{"formula": "tetragonal ordered Zr0.5Ti0.5O2", "sg": "I4_1md", "case": "(110) facet, 9.4 Å film", "xc": "GGA-PBEsol", "E_vac − E_VBM [eV]": 7.46}
{"formula": "rhombohedral ZrSe2", "sg": "R-3m", "case": "freestanding sheet, 2 layers", "xc": "rVV10", "E_vac − E_VBM [eV]": 5.72, "expt.": "ZrSe2 (P-3m1): ionisation energy 6.12 eV (single crystal, (001) face, photoemission)"}
{"formula": "Al2Se3", "case": "(110) thin film, about 7 Å thick", "xc": "LDA", "E_vac − E_VBM [eV]": 6.31}
{"formula": "orthorhombic SrCa2Te3", "sg": "Immm", "case": "(010) facet, 16.1 Å film", "xc": "SCAN+rVV10", "E_vac − E_VBM [eV]": 4.81}
{"formula": "vacancy-ordered double perovskite Rb2PdBr6", "case": "(110) facet, 7.3 Å film", "xc": "r²SCAN+D3(BJ)-ATM", "E_vac − E_VBM [eV]": 6.75}
{"formula": "trigonal RbGeVCl6", "sg": "P312", "case": "(11-20) facet, 6.5 Å film", "xc": "LDA", "E_vac − E_VBM [eV]": 5.12}
{"formula": "orthorhombic SrO2", "sg": "Immm", "case": "(100) facet, 10.5 Å film", "xc": "HISS", "E_vac − E_VBM [eV]": 4.79}
{"formula": "At2Br", "sg": "C2", "case": "sheet, 4 layers", "xc": "rev-vdW-DF2", "E_vac − E_VBM [eV]": 6.05}